DFT results

| formula | symmetry | system | experiment | functional | remark | ionization energy [eV] |
|---|---|---|---|---|---|---|
| HgCdSTe | P3m1 | (11-20) surface, 8.7 Å film | - | r²SCAN | - | 5.76 |
| vacancy-ordered double perovskite Rb2TiCl6 | Fm-3m | (111) surface, 17.7 Å film | - | PBE | - | 6.71 |
| ordered Mg₀.₅Cd₀.₂₅Hg₀.₂₅Te (010) | No. 8 | t_film = 9.3 Å | - | PBE | - | 5.50 |
| AsGa₂N (11-20) | No. 156 | t_film = 3.6 Å | - | LDA | - | 5.40 |
| 1T-HfS2 | P-3m1 | sheet, 3 layers | - | PBE0@PBE | - | 7.21 |
| germanium dioxide | - | (101)-oriented film, slab thickness of about 7 Å | - | PBEsol | - | 7.32 |
| monoclinic gallium(III) sulfide (010) | - | t_film = 6.3 Å | - | PBE0@PBE | - | 7.47 |
| AsGeSe | No. 52 | two-dimensional crystal, layer count 3 | - | PBEsol+D3(BJ) | - | 5.30 |
| In2SeS | Cm | sheet, 3 layers | - | r2SCAN+D3(BJ) | doubtful | 5.73 |
| zinc blende Si₀.₅Ge₀.₅ (110) | No. 216 | H-passivated thin film, t = 9.9 Å | - | PBE0@PBE | - | 5.26 |
| WS2 | P63/mmc | sheet, 1 layer | WS2 (R3m): ionisation energy = 5.74 eV (film, 1 layer) | PBE | - | 5.57 |
| CuPt-ordered GaP₀.₅As₀.₅ (11-20) | - | t_film = 6.0 Å | - | HSE06@PBE | - | 5.58 |